[r²SCAN+rVV10] CdSb-type ZnSb: lattice constant a = 6.186 Å, lattice constant b = 7.690 Å, lattice constant c = 8.087 Å; vs experiment: a = 6.205, b = 7.746, c = 8.103 Å (orthorhombic ZnSb, 300 K, powder XRD, on the paper's own axes)